DFT results

With MS2, we obtain for RbSn₂Br₅ in I4/mcm, No. 140 a lattice constant a of 8.355 Å and a lattice constant c of 15.082 Å. Experimentally, it has a = 8.433, c = 14.735 Å (tetragonal, (NH4)Pb2Br5 type, 295 K, neutron powder diffraction).
Calculations on gallium trichloride in C2/m, No. 12 with BLYP (remark: it relaxed far from the starting structure) yield a lattice constant a of 18.972 Å, a lattice constant b of 12.711 Å, a lattice constant c of 11.609 Å and a cell angle β of 131.49 degrees.
Calculations on chalcopyrite copper gallium diselenide in I-42d, No. 122 with OFR2 yield a lattice constant a of 5.571 Å and a lattice constant c of 11.054 Å. When it is measured, a = 5.619, c = 11.026 Å (293 K, diffraction).
Calculations on LiSrAl3N4 in P-1 with optB86b-vdW yield a lattice constant a of 5.852 Å, a lattice constant b of 7.488 Å, a lattice constant c of 9.942 Å, a cell angle α of 83.60 degrees, a cell angle β of 76.83 degrees and a cell angle γ of 79.57 degrees.
With OFR2, we obtain for iridium diselenide in Pnma, No. 62 a lattice constant a of 21.019 Å, a lattice constant b of 3.752 Å and a lattice constant c of 5.947 Å. In the lab, it shows a = 20.94, b = 3.74, c = 5.93 Å (diffraction, on the paper's own axes).
Calculations on Bi12GeO20 in I23 with r²SCAN yield a lattice constant a of 10.196 Å. Experimentally, it has a = 10.146 Å (body-centred cubic).
Calculations on α-tin with DFT-LDA yield a lattice constant a of 6.473 Å. As measured, it has a = 6.47 Å (alpha, 286 K).
Calculations on chalcopyrite lithium indium telluride with SCAN yield a lattice constant a of 6.477 Å and a lattice constant c of 12.656 Å. Experiment gives it a = 6.398, c = 12.46 Å (chalcopyrite).
Calculations on CePt₂ in Fd-3m, No. 227 with MS2 yield a lattice constant a of 7.683 Å. Experiment gives it a = 7.73 Å (MgCu2 type (C15), X-ray diffraction).
Calculations on phosphoric acid in P2₁/c, No. 14 with LAK yield a lattice constant a of 5.640 Å, a lattice constant b of 4.781 Å, a lattice constant c of 11.397 Å and a cell angle β of 94.08 degrees.
With HSE06+D3, we obtain for Sr₂CuO₂Br₂ in I4/mmm, No. 139 a lattice constant a of 3.959 Å and a lattice constant c of 16.609 Å. When it is measured, a = 3.991, c = 17.136 Å (single crystal, single-crystal X-ray diffraction).
Calculations on MgCu2-type ScAl₂ with optB88-vdW yield a lattice constant a of 7.568 Å. As measured, it has a = 7.58 Å (powder XRD).